Zn2MgO3 (P3m1, no. 156) | HSE06@PBE | theoretical bandgap 3.05 eV; vs experiment: Zn2MgO3 (alloy, P63mc): band gap = 3.99 eV (film, optical transmission)
HfSSe (P3m1, no. 156) | HSE06+D3(BJ) | theoretical bandgap 0.84 eV
NbAlSn2O6 (Pmm2, no. 25) | M05-2X | theoretical bandgap 4.82 eV
YGa2Ge2 (P-3m1), on the lattice of YAl2Ge2 | HSE | theoretical bandgap 0.00 eV
rhombohedral bismuth selenide, uniaxial strain ε = -1.5% along [0001] | r2SCAN+D3(BJ) | theoretical bandgap 0.54 eV; vs experiment: unstrained Bi2Se3 (tetradymite, R-3m): band gap = 0.27 eV (298 K)
BiInNi (P63mc, no. 186) | r²SCAN | theoretical bandgap 0.00 eV
SnAg5 (R32, no. 155) | HSE | theoretical bandgap 0.00 eV
PdPt (Pmmn, no. 59) | r²SCAN | theoretical bandgap 0.00 eV
IrTiGeSi (Cmmm, no. 65) | HSE (remark: doubtful: it relaxed to a cell whose proportions differ from the given one's by over 8%) | theoretical bandgap 0.00 eV
Sn2Zn2SrBa (P-3m1, no. 164) | HSE12 | theoretical bandgap 0.00 eV
Ti2PtNiGe2 (P-4m2) | optB88-vdW | theoretical bandgap 0.32 eV
SrMgZn4 (P6/mmm) | HSE | theoretical bandgap 0.00 eV
AlScN2 (R-3m, no. 166), uniaxial strain ε = -1.6% along [11-20] | GGA-PBEsol | theoretical bandgap 0.69 eV
SiSn (P-4m2, no. 115) | r²SCAN | theoretical bandgap 0.00 eV
Sr4NaB3N6 (Im-3m, no. 229) | r²SCAN | theoretical bandgap 2.47 eV
thallium hexafluorophosphate (TlPF6) (R-3m, no. 166) | HSE | theoretical bandgap 7.33 eV
AlGa5PSb5 (P3m1, no. 156), in the Ga5AlPAs5 lattice | HISS+SOC | theoretical bandgap 0.00 eV
HgAg2SiSe4 (Pmn21, no. 31) | r2SCAN+D3(BJ) | theoretical bandgap 0.40 eV
Zn3Mg4O7 (I4/mmm, no. 139), (001) biaxial strain, ε_∥ = -4.5%, ε_⊥ = 0 | r²SCAN | theoretical bandgap 2.71 eV
Ta4Pt (Fmmm) | HSE | theoretical bandgap 0.00 eV
InKGe2O6 (C2/c, no. 15) | r2SCAN+D3(BJ) | theoretical bandgap 3.26 eV
In2IClBr4 (P1, no. 1) | GW (G0W0@PBE) | theoretical bandgap 3.84 eV
Ti2HfSi6 (C222, no. 21) | HSE | theoretical bandgap 0.00 eV
Ru2Rh (C2/c), on the lattice of Ru2Ni | HSE | theoretical bandgap 0.00 eV